First-principles data

formula & space group & system & theory & result & observed \\
\hline
bismuth tantalate & Pbcn & - & DFT (r2SCAN) & formation energy -2.4 eV/atom & - \\
AgCdInSe3 & Cm & - & r2SCAN+rVV10 & density 5.67 g/cm³; energy above competing phases 14 meV/atom; cohesive energy 3.10 eV/atom & - \\
SrLa$_2$O$_4$ & I$\bar{4}$2d & - & DFT (r2SCAN) & density 6.64 g/cm³; cohesive energy 6.42 eV/atom & - \\
Ba$_4$AuAsS$_3$ & P6$_3$/mmc & - & DFT (r2SCAN) & magnetic moment 0.0 μB/atom & - \\
carbon & Immm & - & HSE06+D3 & calculated least direct gap 1.57 eV; density 1.94 g/cm³; energy above competing phases 428 meV/atom & density = 2.25 g/cm³ (3D-polymerized body-centred orthorhombic, phase C, polycrystal, quenched from 13 GPa, 670 K, direct density measurement); C (Fd-3m): smallest direct gap = 7.3 eV (ultraviolet reflectance with Kramers-Kronig analysis) \\
TlBa$_2$LaHf$_4$O$_{12}$ & Pm & - & G0W0 from r2SCAN, before the exciton & calculated band gap by G0W0, before the exciton 5.08 eV & - \\
Mn$_2$Ti$_2$F$_{15}$ (101) surface & P2$_1$ & - & r2SCAN+U+rVV10 & ionization potential 9.5 eV & - \\
Ni$_3$SnGe (11$\bar{2}$0) surface & P$\bar{6}$m2 & slab: large & RPBE & adsorption energy of H by RPBE -0.48 eV; adsorption energy of Cl by RPBE -0.98 eV; adsorption energy of H less that of Cl by RPBE 0.50 eV & - \\
GePBr & Pnnm & - & DFT (r2SCAN) & magnetic moment 0.0 μB/atom & - \\
RbTaNb2O8 & P2/c & - & DFT (r2SCAN) & volume 14 Å³/atom & - \\
WPt$_2$ (010) surface & Cmcm & - & DFT (r2SCAN) & work function 5.3 eV & - \\
Mg$_5$SnV$_{12}$O$_{36}$ & C2/m & - & DFT (r2SCAN) & density 3.88 g/cm³; energy above competing phases 38 meV/atom; cohesive energy 5.74 eV/atom & - \\